Calculated properties

* PAsO4 (space group Pnma): PET-MAD-S 1.6+D3(BJ) (machine-learned potential) cell volume per atom 12.4 Å³ per atom [observed: volume 12.71 Å³/atom (diffraction)]
* Cu3In2ScO6 (space group P-3m1): DFT (PBEsol) cell volume per atom 13.3 Å³ per atom
* CsRbSCl6 (space group P4_2/mmc): WC cell volume per atom 27.6 Å³ per atom
* MnZn4S5 (space group P3m1), -1.6% biaxial strain in the (11-20) plane: MACE-MPA-0+D3(BJ) (machine-learned potential) cell volume per atom 19.5 Å³ per atom
* NiAl6 (space group Cmcm): EAM (force field) cell volume per atom 16.8 Å³ per atom
* Mn2FeNi3 (space group Pmmm), -2% uniaxial strain along [100]: MEAM (force field) cell volume per atom 11.5 Å³ per atom
* rock salt MgO, +2% biaxial strain in the (001) plane: DFT (PBE) cell volume per atom 9.9 Å³ per atom [observed: unstrained MgO (Fm-3m): volume 9.28 Å³/atom (77 K, diffraction)]
* Co2Si (space group Fm-3m), no spin: DFT (PBE) cell volume per atom 12.2 Å³ per atom [observed: Co2Si (Pnma): volume 10.89 Å³/atom (diffraction)]